DFT results

Within LDA, a sheet of In6TeS2Se3 (Cm) (2 layers) is found to have a calculated smallest direct gap of 0.997 eV.
Within HSE06, Li substituting for Mg in magnesium peroxide (Pa-3, #205) (site fraction 1/16) is found to have a calculated widest gap near the Fermi level of 5.652 eV, a calculated gap between filled and empty levels of 0.291 eV, a net spin moment of the cell of 1 μB and a largest spin moment on one atom of 0.092 μB. In the lab, MgO2 (Pa-3) shows an optical gap of 4.41 eV (nanostructure, UV-Vis absorption).
Within PBEsol, rhombohedral AlBiO3 is found to have a formation energy of -2.21 eV per atom.
Within SOGGA, I substituting for Te in NaGaTe2 (I-42d) (1 in 16) (remark: doubtful: it relaxed to a cell whose proportions differ from the given one's by over 8%) is found to have a net spin moment of the cell of 0.749 μB and a largest spin moment on one atom of 0.096 μB.
Ga substituting for Zn (site 2 of 4) in Mg3AuZn8 (R3m) (3.12% Ga) was studied in r2SCAN, where its density of states within about 0.4 eV of the Fermi level equals 0.249 states/eV per atom.
Within rVV10, BrF2GeTl (P2_1/m, #11) is found to have a formation energy of -1.72 eV per atom.
Within LDA, CoGe2Y(100) surface (Cmcm, #63) (8.2 Å thick film) (remark: doubtful: it includes the strain energy of another functional's geometry) is found to have a surface energy of 1.66 J/m².
Within MACE-MPA-0 (machine-learned potential), Si substituting for As (site 2 of 3) in Sr2MnCu3As4 (P-4m2) (1 in 16) (remark: not the ground state) is found to have a substitution energy of 0.47 eV.
A sheet of MnAs2F12 was studied in r2SCAN, where its electron affinity equals 5.70 eV.
Within HSE06+D3(BJ), a two-dimensional structure of PtSe6TiV (Cm, #8) (2L) (remark: doubtful: the run may have ended in a false, metastable or unconverged electronic or spin state) is found to have a work function of 5.72 eV.
Cd3S4Zn (R3m, #160) was studied in PBEsol, where its volume equals 23.3 Å³ per atom.
GeHgRb2Se4(100) surface (I-4, #82) (3.9 Å thick film) was studied in r2SCAN, where its electron affinity equals 3.64 eV.
Within PBEsol, AuBaMg(101) surface (P4/nmm, #129) (7.9 Å thick film) is found to have a surface energy of 0.69 J/m².
Within AM05+U, Er substituting for Cd in B1 cadmium oxide (site fraction 1/16) is found to have a density of states within about 0.4 eV of the Fermi level of 0.049 states/eV per atom, a spin polarisation near the Fermi level of -22.67 %, a net spin moment of the cell of 2.97 μB and a largest spin moment on one atom of 2.922 μB.
Within HISS, the (0001) surface of Ta2Co3Au2 (R-3m) (6.6 Å film) is found to have a magnetic moment of 0.77 μB per atom.
S2SnSr(010) surface (Cm, #8) (11.7 Å thick film) was studied in LDA, where its ionization energy equals 4.20 eV.
C2Ga2TaV3(11-20) surface (P3m1, #156) (5.9 Å thick film) was studied in HSE06, where its density of states within about 0.2 eV of the Fermi level equals 0.449 states/eV per atom.
Cd substituting for Sn (4-fold site) in Ba2BiPd4Sn3 (P-4m2, #115) (site fraction 1/9) was studied in BEEF-vdW (remark: doubtful: it includes the strain energy of another functional's geometry), where its substitution energy equals 0.29 eV.
A neutral missing O atom (site 8 of 12) in Al5CdGa5O16 (Cm, #8) (relative to the pure elements, supercell of 27 atoms) was studied in vdW-DF-cx (remark: doubtful: it includes the strain energy of another functional's geometry), where its formation energy equals 5.23 eV.
Sb substituting for Se in tricobalt tetraselenide (I4_1/amd, #141) (site fraction 1/16) was studied in r2SCAN, where its substitution energy equals 1.00 eV.
GaInTe2 (P-3m1, #164) was studied in MS-B86bl, where its calculated band gap equals 0.50 eV.
Within PBEsol, TiWCoPtSi4 (Cm) is found to have a density of states within about 0.4 eV of the Fermi level of 0.533 states/eV per atom.
Al4Ir3Pt(110) surface (P4/mmm, #123) (10.3 Å thick film) was studied in HSE06, where its density of states within about 0.2 eV of the Fermi level equals 0.379 states/eV per atom.
Within r2SCAN, Cd substituting for Mg in CMgSc2Sn (P2/m, #10) (site fraction 1/6) is found to have a lattice constant a of 4.385 Å, a lattice constant b of 4.553 Å, a lattice constant c of 4.553 Å, a mean distance from the doped site to its 2 nearest neighbours of 2.248 Å and a change in volume per atom of 0.543 %.
Within PBEsol, a film, in (10-10) orientation, of Cu6La2Sr (t_film ≈ 13 Å, surface ∥ parent {11-20}_hex, Ni replacing the outermost Cu) is found to have a work function of 3.36 eV.
Within r2SCAN, Rh3Ti2(001) surface (I4/mmm, #139) (14.9 Å thick film) is found to have a mean distance to the nearest neighbour of 2.549 Å, a distance between the film's outermost nuclei of 13.15 Å and a shortest distance between two atoms of 2.500 Å.
MgTe5Y4(100) surface (I4/m, #87) (9.6 Å thick film) was studied in HISS, where its density of states within about 0.2 eV of the Fermi level equals 0.403 states/eV per atom.
Within HSE06, La6RuSn2 (P-62m, #189) (remark: doubtful: it includes the strain energy of another functional's geometry) is found to have a formation energy of -0.59 eV per atom.
AsGa5P2Sb2(100) surface (Imm2, #44) (8.1 Å thick film) was studied in HSE06, where its ionization energy equals 5.04 eV.
C8Nb3Si5 (P3m1, #156) was studied in HSE06, where its density of states within about 0.4 eV of the Fermi level equals 0.245 states/eV per atom.
Te substituting for S in Cu3AlS4 (I-42m) (1 in 16) was studied in TM, where its density of states within about 0.4 eV of the Fermi level equals 0.620 states/eV per atom.
Within HSE06, a neutral Pd vacancy in Mg4Pd3 (R-3) (28-atom cell, Mg-rich) (remark: doubtful: it includes the strain energy of another functional's geometry) is found to have a formation energy of 0.11 eV.